First-principles data

BaCa (space group Pm-3m) / PBEsol / electronic DOS in a window of about ±0.2 eV centered on the Fermi energy 1.692 states/eV per atom / avg. Fermi velocity vF 2.390 10⁵ m/s
wurtzite carborundum, biaxially strained by -0.75% in the (10-10) plane / CHGNet 0.3.0 (machine-learned potential) / mean atomic volume 10.4 A^3/atom; vs experimental value: unstrained SiC (P63mc): volume 10.34 Å³/atom (diffraction)
GeSi3 (space group R3m, rhombohedral) / HSE06@PBE / calculated electronic band gap 1.06 eV
NiAuIn2 (space group P2/m, monoclinic) / PET-OMat-S (machine-learned potential) (remark: without LO-TO splitting) / highest-frequency Γ mode without LO–TO splitting 210 1/cm
Cu2PbGeS4 (space group I-4, tetragonal), biaxially strained by +1.2% in the (001) plane / PBEsol / mean atomic volume 21.3 A^3/atom
PbMgO2 (space group P4/nmm) / AM05 / electron effective mass m* 0.31 m_e
ScIn2N3 (space group Cmc2_1, orthorhombic), +1% uniaxial deformation along [001] / MACE-MPA-0 (machine-learned potential) / mean atomic volume 15.7 A^3/atom
ReMnAl2Sn2 (space group P-4m2, tetragonal) / rSCAN (remark: doubtful: it includes the strain energy of another functional's geometry) / formation energy from the elements -0.07 eV per atom
rock-salt PbSe (space group Fm-3m), +1.6% biaxial strain in the (001) plane / PBE / density ρ 7.706 g/cm³ / mean nearest-neighbour distance 3.096 Å / minimum first-shell coordination distance d_min of Se 3.096 Å / longest center-to-vertex distance in the Se coordination polyhedron 3.156 Å / (001) out-of-plane strain -0.339 %; vs experimental value: unstrained PbSe (clausthalite, cubic, Fm-3m): density 8.1 g/cm³ (single crystal)
Ga4NPAs2 (space group R3m, rhombohedral) / PBE / cell length a 3.834 Å / c 37.62 Å / density ρ 4.928 g/cm³ / mean nearest-neighbour distance 2.268 Å
Si5GeN8 (space group Pm, monoclinic) / PBEsol / mean atomic volume 10.9 A^3/atom
LuCoFeO4 (space group R3m, rhombohedral) / PBE (remark: doubtful) / electronic DOS in a window of about ±0.2 eV centered on the Fermi energy 0.521 states/eV per atom / spin polarization P close to the Fermi level -51.91 %
Mg2CdWTe6 (space group I4/m) / PET-OMAD-S (machine-learned potential) / formation energy from the elements 0.05 eV per atom
Ga3P2As (space group P3m1, trigonal), +1.5% uniaxial deformation along [0001] / PET-OMat-S (machine-learned potential) / lowest zone-centre optic mode frequency (negative when imaginary) 61.84 1/cm
TaAsCl (space group R3m, rhombohedral), at p = 0.5 GPa / PBE+D3(BJ) / volume change -1.034 %
InAlP2 (space group R3m), +1% biaxial strain in the (0001) plane / r2SCAN / calculated electronic band gap 1.59 eV; vs experimental value: Al0.5In0.5P (alloy, F-43m): smallest direct gap 2.69 eV (film, 5 K)
face-centered cubic iridium / PW91+SOC / electronic DOS in a window of about ±0.2 eV centered on the Fermi energy 0.967 states/eV per atom / avg. Fermi velocity vF 7.027 10⁵ m/s / unscreened plasma energy averaged over polarisation directions 9.743 eV / product of resistivity and electron mean free path, averaged over directions 3.941 10⁻¹⁶ Ω m²; vs experimental value: Ir (Fm-3m): product of resistivity and mean free path 3.8 10⁻¹⁶ Ω m² (film, 295 K, by Fuchs' model, Fuchs-Sondheimer fit of resistivity against thickness)
B1 magnesium monoxide / HSE06@PBE / calculated minimum direct band gap 6.238 eV; vs experimental value: band gap 7.8 eV
strontium diiodide (SrI2) (space group Pnma, orthorhombic), -0.75% uniaxial deformation along [100] / HSE06@PBE / calculated minimum direct band gap 4.727 eV
Na6Cl5Br (space group Cmmm, orthorhombic) / SevenNet-l3i5 (machine-learned potential) / K0 23 GPa
Pt2SSe3 (space group P3m1), +1.2% uniaxial strain along [11-20] / PBE+D3(BJ) / average strain perpendicular to the loading direction -0.464 %
Rb2Au2Ti2PN3 (space group Fmm2, orthorhombic) / HSE06 / calculated minimum direct band gap 1.278 eV
GeTiO4 (space group P-3m1, trigonal), +1.5% uniaxial deformation along [11-20] / PBEsol / mean atomic volume 22.7 A^3/atom
Cd2Mg3O5 (space group I-4m2, tetragonal) / PBE / mean atomic volume 14.2 A^3/atom